{"formula": "rutile-type OsO2", "xc": "GGA-PBEsol", "bulk modulus [GPa]": 315}
{"formula": "InAlPAs", "sg": "P3m1", "xc": "PBE+D3(BJ)", "volume [Å³ per atom]": 24.3}
{"formula": "fcc La", "sg": "Fm-3m", "case": "+2% biaxial strain in the (001) plane", "xc": "GGA-PBEsol", "remark": "doubtful", "energy relative to the unstrained cell [meV/atom]": 5.254}
{"formula": "hcp Cd", "sg": "P63/mmc", "xc": "PET-OMat-S (machine-learned potential)", "remark": "doubtful: it relaxed to a cell whose proportions differ from the given one's by over 8%", "volume [Å³ per atom]": 22.7, "expt.": "volume 21.59 Å³/atom (diffraction)"}